Task: estimate the GGA-PBE result for GaInP$_{2}$ (No. 156).
Answer: a 4.053 Å, lattice parameter c 19.92 Å, crystallographic density D$_{x}$ 4.333 g/cm3, mean NN distance 2.449 Å, minimum first-shell coordination distance d$_{min}$ of Ga 2.377 Å and distance from Ga to its farthest first-shell neighbor 2.454 Å

Q: What does rev-vdW-DF2 give for Mo4S5Se3 (P3m1)?
A: The a is 3.216 Å, the lattice parameter c is 25.17 Å, the crystallographic density D$_{x}$ is 5.750 g/cm3, the mean NN distance is 2.444 Å, the minimum first-shell coordination distance d$_{min}$ of Mo is 2.412 Å and the distance from Mo to its farthest first-shell neighbor is 2.531 Å.

Q: What does GGA-PBEsol give for Ga$_{2}$Al$_{3}$YN$_{6}$ (No. 156)?
A: The a is 3.012 Å, the lattice parameter c is 14.73 Å, the crystallographic density D$_{x}$ is 5.643 g/cm3 and the mean NN distance is 2.104 Å.

Q: What does r²SCAN give for Si3Ge2Sn (P3m1) (+0.5% biaxial strain in the (0001) plane)?
A: The a is 4.052 Å, the lattice parameter c is 9.870 Å, the crystallographic density D$_{x}$ is 4.120 g/cm3, the mean NN distance is 2.413 Å, the minimum first-shell coordination distance d$_{min}$ of Si is 2.339 Å and the distance from Si to its farthest first-shell neighbor is 2.530 Å.

Q: What does r²SCAN give for Mo$_{2}$W$_{2}$Ta (No. 12) (+1.6% (001) biaxial strain)?
A: The a is 13.36 Å, the cell parameter along the b axis is 4.565 Å, the lattice parameter c is 2.731 Å, the crystallographic density D$_{x}$ is 14.92 g/cm3, the mean NN distance is 2.731 Å and the minimum first-shell coordination distance d$_{min}$ of Mo is 2.731 Å.

Q: What does r²SCAN give for Cu3Al (Pmmn)?
A: The a is 4.191 Å, the cell parameter along the b axis is 5.133 Å, the lattice parameter c is 4.484 Å, the crystallographic density D$_{x}$ is 7.492 g/cm3, the mean NN distance is 2.561 Å and the minimum first-shell coordination distance d$_{min}$ of Al is 2.566 Å.

Q: What does r²SCAN+D3(BJ) give for TaSSe (P63mc) (at 1 GPa)?
A: The a is 3.374 Å, the lattice parameter c is 12.44 Å, the crystallographic density D$_{x}$ is 7.905 g/cm3, the mean NN distance is 2.504 Å and the mean bond length between the Ta site and its 6 nearest neighbours is 2.525 Å.

Q: What does r²SCAN give for Al$_{4}$Ga$_{3}$NAs$_{6}$ (No. 160)?
A: The a is 3.898 Å, the lattice parameter c is 66.98 Å, the crystallographic density D$_{x}$ is 4.412 g/cm3 and the mean NN distance is 2.340 Å.

Q: What does GGA-PBE give for an ultrathin sheet of VS$_{2}$ (remark: doubtful)?
A: The a is 3.196 Å.

Task: estimate the GGA-PBE result for Ag$_{4}$NaSb$_{2}$ (No. 166).
Answer: a 4.730 Å, lattice parameter c 25.28 Å, crystallographic density D$_{x}$ 7.098 g/cm3 and mean NN distance 2.912 Å

Q: What does GGA-PBEsol give for anti-K2NiF4-type Bi$_{2}$Ca$_{4}$O (under uniaxial strain of +3% in the [001] direction)?
A: The a is 4.671 Å, the lattice parameter c is 16.85 Å, the crystallographic density D$_{x}$ is 5.366 g/cm3, the mean NN distance is 2.733 Å, the minimum first-shell coordination distance d$_{min}$ of Bi is 3.296 Å and the distance from Bi to its farthest first-shell neighbor is 3.328 Å.
In the lab, unstrained Bi2Ca4O (I4/mmm) shows a = 4.719 Å.

Task: estimate the GGA-PBE result for Al$_{3}$In$_{2}$As$_{5}$ (No. 5) (+1% (001) biaxial strain).
Answer: a 13.30 Å, cell parameter along the b axis 5.964 Å, lattice parameter c 9.352 Å, crystallographic density D$_{x}$ 4.380 g/cm3, mean NN distance 2.525 Å and minimum first-shell coordination distance d$_{min}$ of Al 2.484 Å

Q: What does GGA-PBEsol give for Na$_{3}$AsSe$_{4}$ (No. 114) (+2.25% (001) biaxial strain)?
A: The a is 7.440 Å and the mean NN distance is 2.594 Å.

Q: What does GGA-PBEsol give for GeSi2O6 (C222)?
A: The a is 5.143 Å, the cell parameter along the b axis is 9.049 Å, the lattice parameter c is 5.669 Å, the crystallographic density D$_{x}$ is 2.830 g/cm3, the mean NN distance is 1.630 Å and the minimum first-shell coordination distance d$_{min}$ of O is 1.615 Å.

Q: What does GGA-PBE give for KCsTeCl$_{6}$ (No. 216) (+3% (111) biaxial strain)?
A: The a is 10.71 Å, the crystallographic density D$_{x}$ is 2.770 g/cm3, the mean NN distance is 2.795 Å, the minimum first-shell coordination distance d$_{min}$ of Cs is 3.721 Å, the distance from Cs to its farthest first-shell neighbor is 3.849 Å and the lattice strain Δd/d$_{0}$ of the (111) planes is -1.702 %.

Task: estimate the GGA-PBE result for FeB-type HfSi (No. 62) (under uniaxial strain of -1% in the [100] direction).
Answer: a 6.829 Å, cell parameter along the b axis 3.808 Å, lattice parameter c 5.253 Å, crystallographic density D$_{x}$ 10.04 g/cm3, mean NN distance 2.592 Å and minimum first-shell coordination distance d$_{min}$ of Hf 2.708 Å
In the lab, HfSi (Pnma) shows a = 6.889, b = 3.772, c = 5.223 Å (diffraction, on the paper's own axes). In the lab, unstrained HfSi (Pnma) shows a density of 10.28 g/cm³ (X-ray).

Q: What does PBE+U give for V$_{2}$K$_{3}$RbO$_{6}$ (No. 193)?
A: The a is 5.719 Å and the lattice parameter c is 12.41 Å.

Q: What does r²SCAN give for NbTaN$_{2}$ (No. 187) (at 6 GPa)?
A: The a is 2.929 Å, the lattice parameter c is 5.739 Å, the crystallographic density D$_{x}$ is 11.75 g/cm3, the mean NN distance is 2.215 Å and the mean bond length between the Nb site and its 6 nearest neighbours is 2.223 Å.

Task: estimate the GGA-PBE result for CuAu-ordered CuInTe2 (P-4m2).
Answer: a 4.469 Å, lattice parameter c 6.282 Å, crystallographic density D$_{x}$ 5.739 g/cm3 and mean NN distance 2.676 Å
When CuInTe2 (chalcopyrite, I-42d) is measured, the density is 6.1 g/cm³.

Q: What does GGA-PBE give for VTiTa$_{3}$C$_{5}$ (No. 107)?
A: The a is 3.117 Å, the lattice parameter c is 21.97 Å, the crystallographic density D$_{x}$ is 10.91 g/cm3, the mean NN distance is 2.164 Å, the minimum first-shell coordination distance d$_{min}$ of V is 2.154 Å and the distance from V to its farthest first-shell neighbor is 2.204 Å.

Task: estimate the GGA-PBE result for Co$_{2}$GeSi (No. 4).
Answer: a 6.399 Å, cell parameter along the b axis 4.528 Å, lattice parameter c 6.433 Å, crystallographic density D$_{x}$ 7.789 g/cm3, mean NN distance 2.336 Å and lattice parameter β (conventional cell) 90.20 degrees

Q: What does GGA-PBEsol give for Ga$_{3}$Sc$_{2}$YN$_{6}$ (No. 5) (+1% (010) biaxial strain)?
A: The a is 5.571 Å, the cell parameter along the b axis is 9.240 Å, the lattice parameter c is 5.544 Å, the crystallographic density D$_{x}$ is 5.886 g/cm3, the mean NN distance is 2.131 Å and the minimum first-shell coordination distance d$_{min}$ of N is 2.055 Å.

Q: What does GGA-PBEsol give for Ru2Cu3 (R-3m) (-1.5% biaxial strain in the (0001) plane)?
A: The a is 2.586 Å, the lattice parameter c is 31.62 Å, the crystallographic density D$_{x}$ is 10.68 g/cm3, the mean NN distance is 2.539 Å, the minimum first-shell coordination distance d$_{min}$ of Ru is 2.572 Å and the distance from Ru to its farthest first-shell neighbor is 2.656 Å.

Q: What does GGA-PBEsol give for Al$_{2}$PAs (No. 160) (+1.5% (0001) biaxial strain)?
A: The a is 4.001 Å, the lattice parameter c is 19.16 Å, the crystallographic density D$_{x}$ is 2.998 g/cm3, the mean NN distance is 2.405 Å, the minimum first-shell coordination distance d$_{min}$ of P is 2.373 Å and the distance from P to its farthest first-shell neighbor is 2.421 Å.